Experimentally, unstrained CuBr (F-43m) has a volume of 23.03 Å³/atom (diffraction). According to PET-OMAD-S (machine-learned potential), γ-CuBr (F-43m) (-1% uniaxial strain along [111]) has a volume of 21.7 Å³/atom.
According to GGA-PBEsol, L12 LiAl3 (uniaxial strain ε = -0.75% along [111]) (remark: without LO-TO splitting) has a top optical phonon of 381 cm-1.
At the GGA-PBEsol level, monoclinic W2MoSi6 (C2/m, #12) (under biaxial strain of -1% in the (010) plane) (remark: without LO-TO splitting) shows a top optical phonon of 462 cm-1.
According to GGA-PBEsol, orthorhombic MnFe2Pd3Ni6 (Pmm2, #25) (+2.4% biaxial strain parallel to (001), zero out-of-plane strain) has a density of states within about 0.4 eV of the Fermi level of 0.827 states/eV per atom, a spin polarisation near the Fermi level of -45.96 %, a largest spin moment on one atom of 3.530 μB, an energy relative to the unstrained cell of 18.09 meV/atom and a mean in-plane stress, positive in tension of 9.512 GPa.
At the LDA level, Ti5C2N3 (R-3m) (-3% biaxial strain in the (0001) plane) shows a volume of 8.9 Å³/atom.
According to MACE-MPA-0 (machine-learned potential), orthorhombic MnFe2Co (Pmmm, #47) (uniaxial strain ε = -0.75% along [100]) has a volume of 11.6 Å³/atom.
According to PBE+D3(BJ), trigonal Nb2O3Se (P3m1, #156) has a lattice constant a of 3.065 Å, a lattice constant c of 10.44 Å, a density of 6.117 g/cm³, a mean distance to the nearest neighbour of 2.172 Å, a shortest distance from O to its first shell of neighbours of 2.052 Å and a longest distance from O to its first shell of neighbours of 2.332 Å.
In the lab, unstrained HfO2 (PbCl2 type, Pnma) shows a bulk modulus of 340 GPa. At the vdW-DF-cx+U level, cubic HfO2 (hafnium dioxide) (Fm-3m, #225) (at the lattice parameters of CeO2) shows a bulk modulus of 76 GPa.
At the GFN1-xTB (tight binding) level, monoclinic ZrSi5N8 (Pm, #6) shows a volume of 12.0 Å³/atom.
At the GGA-PBE level, monoclinic V9Ga10Al2 (C2/m, #12) shows a lattice constant a of 10.34 Å, a lattice constant b of 8.034 Å, a lattice constant c of 8.098 Å and a β of the conventional cell of 103.8 °.
According to GGA-PBE, orthorhombic RhPtPb4 (Cmme, #67) (uniaxial strain ε = +1% along [100]) has a volume of 23.8 Å³/atom.
According to r²SCAN, monoclinic Fe5Ga3Al2 (C2/m, #12) (remark: doubtful: it includes the strain energy of another functional's geometry) has an energy of formation of -0.10 eV/atom.
According to optB88-vdW, W2SSe3 (Pmn21) has a volume of 20.8 Å³/atom.
At the GGA-PBE level, monoclinic YNbPtZn (Pm, #6) shows an energy of formation of -0.37 eV/atom.
At the PBEsol0 level, rhombohedral Na5Cl4Br (R-3m, #166) (under biaxial strain of -1.5% in the (0001) plane) shows a calculated band gap of 6.10 eV.
At the r²SCAN level, trigonal YLaO3 (P3m1, #156) shows an energy of formation of -3.79 eV/atom.